Ruddlesden–Popper Ti2Sr3O7 (space group I4/mmm) / AK13 / mean electronic relative permittivity: 4.867 / long-wavelength refractive index (mean over directions): 2.206 / birefringence (extraordinary less ordinary index): -0.050 [experimental value: electronic permittivity 4.7 (powder, infrared reflectivity fit)]